DFT results

Calculations on fcc Ru with GGA-PBE yield a volume of 13.8 Å3/atom. Experimentally, Ru (P63/mmc) has a volume of 13.55 Å³/atom (diffraction).
With HSE06@PBE, we obtain for ordered Ge0.5Sn0.25Si0.25O2 (space group Pm, No. 6) a calculated bandgap of 3.59 eV.
Calculations on Al2HfO6Sr (space group R32, No. 155) with GGA-PBEsol (remark: doubtful: it includes the strain energy of another functional's geometry) yield a ΔHf of -3.13 eV/atom.
With SevenNet-l3i5 (machine-learned potential), we obtain for hcp Cu (space group P6_3/mmc, No. 194) (under 9 GPa) a volume of 11.2 Å3/atom. As measured, Cu (Fm-3m) at ambient pressure has a volume of 11.81 Å³/atom (diffraction).
Calculations on TaTi7Si8 (space group Pmmm) with PET-OMAD-S (machine-learned potential) yield a K0 of 136 GPa.
With PET-OMat-S (machine-learned potential), we obtain for TaVMoSi6 (space group P2) (+2.4% biaxial strain in the (001) plane) a volume of 14.2 Å3/atom.
Calculations on Br6Cs5Rb (space group P2/m, No. 10) (uniaxial [100] strain of -0.8%) with GGA-PBE yield a cell parameter a of 9.675 Å, a lattice parameter b of 4.364 Å, a length of lattice vector c of 12.38 Å, a D_calc of 4.116 g/cm3, a ⟨dNN⟩ of 3.735 Å and a shortest Br nearest-neighbour distance of 3.697 Å.
With r²SCAN, we obtain for C8Si7Ta (space group R3m, No. 160) a ΔHf of -0.24 eV/atom.
With GGA-PBE, we obtain for a 2D form of ordered W0.5Mo0.5O3 (+2% in-plane uniaxial strain perpendicular to the shortest lattice vector) a conduction-band effective mass of 0.68 mₑ.
Calculations on O6SnSr2Zr (space group P4/mmm, No. 123) with GGA-PBEsol yield a calculated minimum vertical band gap of 2.998 eV.
With r²SCAN, we obtain for Al2CuMo2 (space group I4mm, No. 107) a volume of 14.4 Å3/atom.
With GGA-PBE, we obtain for CaO6SbTa (space group F-43m, No. 216) a conduction-band effective mass of 0.36 mₑ.